Computed values

compound, space group, case, method, atomic volume [Å3/atom], experiment
L12 CoPt3, -, -0.5% [001] uniaxial strain, MEAM (force field), 14.3, unstrained CoPt3 (Pm-3m): volume = 14.06 Å³/atom (diffraction)
O2BrF, Cc, pressurized to 1 GPa, SevenNet-l3i5+D3(BJ) (machine-learned potential), 15.2, -
ScPt2Si2, I4/mmm, -, MACE-MPA-0 (machine-learned potential), 16.2, -
V4W, R-3m, pressurized to 1.5 GPa, PET-OMat-S (machine-learned potential), 13.9, -